{"compound": "La2NiFeO6", "space_group": "P2_1/c, #14", "method": "r2SCAN+U", "volume per atom [Å³ per atom]": 12}
{"compound": "Rb3AsTeSeS2", "space_group": "Pnma", "system": "(001) surface", "method": "DFT-r2SCAN", "surface energy γ [J/m²]": 0.2}
{"compound": "MgScZrN3", "space_group": "P3m1", "method": "DFT-r2SCAN", "volume per atom [Å³ per atom]": 12}
{"compound": "Mg2Pd2InSb3", "space_group": "P6_3mc, #186", "method": "r2SCAN+rVV10", "ΔHf [eV/atom]": -0.5}
{"compound": "CeSiC2(301) surface", "space_group": "I-42d, #122", "method": "DFT-r2SCAN", "work function Φ [eV]": 2.9}
{"compound": "MgAl2Se4", "space_group": "Pm, #6", "method": "r2SCANh", "calculated Eg (direct) [eV]": 2.27, "crystallographic density Dx [g/cm³]": 3.66, "ΔE vs. competing phases [meV/atom]": 61}
{"compound": "Zn7FeScO10", "space_group": "Pm, #6", "method": "r2SCAN+U", "incompressibility [GPa]": 155}
{"compound": "Sc2Zr4O8Se2S", "space_group": "P3m1, #156", "method": "DFT-HSE06", "calculated electronic band gap [eV]": 2.1}
{"compound": "Al4SiC2", "space_group": "P21/m", "system": "no spin", "method": "DFT-r2SCAN", "ΔHf [eV/atom]": -0.1}
{"compound": "Ti2TcO6", "space_group": "Pnnm", "method": "DFT-r2SCAN", "crystallographic density Dx [g/cm³]": 5.02, "ΔE vs. competing phases [meV/atom]": 12, "cohesive energy of the solid [eV/atom]": 6.39}
{"compound": "Mo3MnFe2NH2", "space_group": "Fd-3m, #227", "method": "DFT-r2SCAN", "ΔHf [eV/atom]": 0.0}
{"compound": "Li5CuO3", "space_group": "Cccm, #66", "method": "the RPA on the volume (on r2SCAN's orbitals)", "RPA equilibrium volume [Å³ per atom]": 8.86}
{"compound": "B6As (boron subarsenide)", "space_group": "Cmce, #64", "method": "the RPA on formation and cohesion (on r2SCAN's orbitals)", "RPA cohesive energy [eV/atom]": 5.41, "RPA energy of formation ΔEf [eV/atom]": -0.22}
{"compound": "MnMoO4 (manganese molybdate)", "space_group": "I4_1md, #109", "experiment": "MnMoO4 (C2/m): density 4.05 g/cm³", "method": "DFT-r2SCAN", "crystallographic density Dx [g/cm³]": 5.55, "ΔE vs. competing phases [meV/atom]": 94, "cohesive energy of the solid [eV/atom]": 5.44, "D(EF) [per eV per atom]": 0.22}
{"compound": "CaMnBeP2", "space_group": "P2_1/m, #11", "method": "DFT-r2SCAN", "ΔHf [eV/atom]": -0.9}
{"compound": "HgV2O6 (mercury(II) metavanadate)", "space_group": "Pbcn, #60", "method": "r2SCAN+rVV10", "shear modulus μ [GPa]": 41, "Young's modulus E [GPa]": 111}
{"compound": "SrY2NiO5", "space_group": "Pna2_1, #33", "method": "r2SCAN+U", "maximum local magnetic moment [μB]": 1.61, "spontaneous magnetization [T]": 0.00, "FM stabilisation energy against the most favourable competing order [meV per magnetic atom]": -2}
{"compound": "B2S3 (boron sulfide)", "space_group": "P1, #1", "experiment": "B2S3 (P21/c): volume 20.04 Å³/atom (diffraction)", "method": "DFT-r2SCAN", "volume per atom [Å³ per atom]": 48}
{"compound": "Ca4SnBi4", "space_group": "Pc", "method": "DFT-r2SCAN", "magnetic moment per atom [μ_B/atom]": 0.0}
{"compound": "NaCaCrVO4", "space_group": "P2/m, #10", "method": "DFT-HSE06", "calculated electronic band gap [eV]": 2.2}
{"compound": "InTaF8", "space_group": "P-3, #147", "method": "r2SCAN+rVV10", "crystallographic density Dx [g/cm³]": 5.63, "ΔE vs. competing phases [meV/atom]": 2, "cohesive energy of the solid [eV/atom]": 5.03}
{"compound": "Mn6RhSi", "space_group": "Fm-3m, #225", "method": "DFT-r2SCAN", "crystallographic density Dx [g/cm³]": 7.14, "ΔE vs. competing phases [meV/atom]": 104, "cohesive energy of the solid [eV/atom]": 3.89, "D(EF) [per eV per atom]": 0.68}
{"compound": "Co2NiAl4", "space_group": "I4/mmm", "method": "DFT-r2SCAN", "remark": "the magnetic order is undecided", "maximum local magnetic moment [μB]": 0.72, "spontaneous magnetization [T]": 0.00, "modulus of the electron spin polarization P(EF) [%]": 0.00, "FM stabilisation energy against the most favourable competing order [meV per magnetic atom]": -4}
{"compound": "SrCuC", "space_group": "P-1, #2", "method": "DFT-r2SCAN", "volume per atom [Å³ per atom]": 18}